Computed values

Formula & Symmetry & Case & Method & Remark & Resistivity at 300 K [μΩ cm] & observed \\
\hline
B2 MgLa & Pm$\bar{3}$m, no. 221 & - & PBEsol & - & 41.2 & - \\
cubic RuPtAgGa & F$\bar{4}$3m, no. 216 & - & r2SCAN & - & 20.0 & - \\
tetragonal NbMo$_3$ & P4/mmm, no. 123 & - & r2SCAN & - & 4.6 & - \\
B2 PdCu & - & - & PBEsol & - & 4.4 & resistivity = 5.48 μΩ cm (polycrystal, 295 K, resistometry) \\
hexagonal W$_2$NbC$_3$ & P$\bar{6}$m2, no. 187 & - & r2SCAN & - & 26.0 & - \\
B1 TaC & - & - & r2SCAN & - & 19.9 & resistivity = 25 μΩ cm (298 K) \\
MoB & P-6m2 & on the lattice of MoC & r2SCAN & doubtful & 35.0 & unstrained MoB (β, Cmcm): resistivity = 25 μΩ cm (298 K) \\
tetragonal TaTiC$_2$ & P$\bar{4}$m2, no. 115 & using the TaSiC$_2$ cell parameters & r2SCAN & - & 15.4 & - \\
fcc Ag & - & under 20 GPa pressure & PBEsol & - & 1.1 & Ag (Fm-3m) at ambient pressure: resistivity = 1.6 μΩ cm (300 K) \\
tetragonal Ti$_2$RuMo & P4/mmm, no. 123 & - & r2SCAN & - & 11.6 & - \\
α-Hf & - & under 4 GPa pressure & PBEsol & - & 28.7 & Hf (P63/mmc) at ambient pressure: resistivity = 32.2 μΩ cm (293 K) \\
antiperovskite Sc3InB & Pm-3m & - & PBEsol & - & 106.5 & - \\
cubic LaTe & Fm$\bar{3}$m, no. 225 & using the InTe cell parameters & PBEsol & - & 17.0 & unstrained LaTe (NaCl type, Fm-3m): resistivity = 50 μΩ cm \\
NbCo2Al & P4/mmm & - & PBEsol & doubtful & 17.9 & - \\
AlB2-type HfB$_2$ & P6/mmm, no. 191 & - & PBEsol & doubtful & 4.7 & resistivity = 8.8 μΩ cm (293 K) \\
rock-salt NbC & - & [110] axis strained by +2.4%, remaining dimensions unchanged & PBEsol & - & 21.1 & unstrained NbC (Fm-3m): resistivity = 50 μΩ cm (before irradiation) \\
Ti$_2$AlN MAX phase & - & - & r2SCAN & - & 18.2 & resistivity = 25 μΩ cm (MAX phase, 300 K, residual resistivity ratio 8.5) \\